Simulation summary

QSGW with the vertex predicts that double perovskite Ba2ScNbO6 (Fm-3m) has a quasiparticle band gap from QSGW including vertex corrections of 5.21 eV and a vertex-corrected QSGW direct band gap of 5.21 eV.
QSGW with the vertex gives In$_{2}$S$_{2}$Te (I4$_{1}$md) a quasiparticle band gap from QSGW including vertex corrections of 3.04 eV and a vertex-corrected QSGW direct band gap of 3.04 eV.
QSGW with the vertex predicts that Ga4SnSb2Te (I-42m) has a quasiparticle band gap from QSGW including vertex corrections of 0.85 eV and a vertex-corrected QSGW direct band gap of 0.85 eV.
QSGW with the vertex gives AsSbSe$_{3}$ (P2$_{1}$/c) a quasiparticle band gap from QSGW including vertex corrections of 1.98 eV and a vertex-corrected QSGW direct band gap of 2.16 eV.
QSGW with the vertex predicts that beta-diarsenic tritelluride has a quasiparticle band gap from QSGW including vertex corrections of 0.38 eV and a vertex-corrected QSGW direct band gap of 0.43 eV. When As2Te3 (amorphous) is measured, the optical gap is 0.83 eV (300 K, liquid quenched). When As2Te3 (monoclinic, C2/m) is measured, the band gap is 1.0 eV (0 K).
QSGW with the vertex gives AlInMgTe$_{4}$ (I$\bar{4}$) a quasiparticle band gap from QSGW including vertex corrections of 2.82 eV and a vertex-corrected QSGW direct band gap of 2.93 eV.
QSGW with the vertex gives CaZn(CO3)2 (R-3) a quasiparticle band gap from QSGW including vertex corrections of 8.64 eV and a vertex-corrected QSGW direct band gap of 9.60 eV.
QSGW with the vertex gives luzonite-type AlAs$_{4}$Ga$_{3}$ a quasiparticle band gap from QSGW including vertex corrections of 1.86 eV and a vertex-corrected QSGW direct band gap of 1.86 eV. When Ga0.75Al0.25As (alloy, F-43m) is measured, the band gap is 1.81 eV (film, 300 K, direct, reflectivity).
QSGW with the vertex gives GeSiS4 (I-4) a quasiparticle band gap from QSGW including vertex corrections of 4.37 eV and a vertex-corrected QSGW direct band gap of 4.59 eV.
QSGW with the vertex gives zircon-type tantalum orthoborate a quasiparticle band gap from QSGW including vertex corrections of 6.38 eV and a vertex-corrected QSGW direct band gap of 6.43 eV.
QSGW with the vertex gives GaNaP (C2/m) a quasiparticle band gap from QSGW including vertex corrections of 1.39 eV and a vertex-corrected QSGW direct band gap of 1.67 eV.
QSGW with the vertex predicts that HgMg$_{2}$Se$_{3}$ (Cc) has a quasiparticle band gap from QSGW including vertex corrections of 2.89 eV and a vertex-corrected QSGW direct band gap of 2.89 eV.
QSGW with the vertex gives As$_{4}$GeSnZn$_{2}$ (I$\bar{4}$) a quasiparticle band gap from QSGW including vertex corrections of 0.97 eV and a vertex-corrected QSGW direct band gap of 0.97 eV.
QSGW with the vertex gives Ga8Sb7P (F-43m) a quasiparticle band gap from QSGW including vertex corrections of 0.40 eV.
QSGW with the vertex predicts that dibismuth triselenide (R$\bar{3}$m) has a quasiparticle band gap from QSGW including vertex corrections of 0.69 eV and a vertex-corrected QSGW direct band gap of 0.69 eV. As measured, Bi2Se3 (R-3m) has a band gap of 0.27 eV (tetradymite, 298 K) and a band gap of 0.3 eV (quintuple-layer structure, ARPES).
QSGW with the vertex gives GeSi$_{7}$ (P$\bar{4}$3m) a quasiparticle band gap from QSGW including vertex corrections of 1.18 eV and a vertex-corrected QSGW direct band gap of 1.18 eV.
QSGW with the vertex predicts that Al$_{2}$GaP$_{3}$ (Cc) has a quasiparticle band gap from QSGW including vertex corrections of 2.66 eV and a vertex-corrected QSGW direct band gap of 3.00 eV.
QSGW with the vertex gives InSbTe$_{3}$ (R3m) a quasiparticle band gap from QSGW including vertex corrections of 0.30 eV and a vertex-corrected QSGW direct band gap of 0.86 eV.
QSGW with the vertex predicts that CuAu-I ordered As$_{2}$GaIn (P$\bar{4}$m2) has a quasiparticle band gap from QSGW including vertex corrections of 0.74 eV and a vertex-corrected QSGW direct band gap of 0.74 eV. In the lab, Ga0.5In0.5As (alloy, F-43m) shows a band gap of 0.81 eV.
QSGW with the vertex predicts that Hg3SeS2 (C2) has a quasiparticle band gap from QSGW including vertex corrections of 2.07 eV and a vertex-corrected QSGW direct band gap of 2.07 eV.
QSGW with the vertex predicts that Cd$_{4}$S$_{3}$Te (R3m) has a quasiparticle band gap from QSGW including vertex corrections of 1.18 eV and a vertex-corrected QSGW direct band gap of 1.18 eV.
QSGW with the vertex gives AlPSZn (R3m) a quasiparticle band gap from QSGW including vertex corrections of 3.46 eV and a vertex-corrected QSGW direct band gap of 3.50 eV.
QSGW with the vertex predicts that MgCdSi2As4 (I-4) has a quasiparticle band gap from QSGW including vertex corrections of 2.21 eV and a vertex-corrected QSGW direct band gap of 2.23 eV.
QSGW with the vertex gives palmierite-type tribasic barium phosphate a quasiparticle band gap from QSGW including vertex corrections of 9.36 eV and a vertex-corrected QSGW direct band gap of 9.39 eV.